Benchmark for L12 LaSn3 (Pm-3m)

Electron-phonon coupling: calculated: DFT (PBEsol) 0.833; r2SCAN meta-GGA 1.11; PBEsol with spin–orbit coupling 0.78; linear response in r2SCAN 1.11 | expt.: 0.8 (by McMillan's formula, experimental value quoted from Toxen et al.)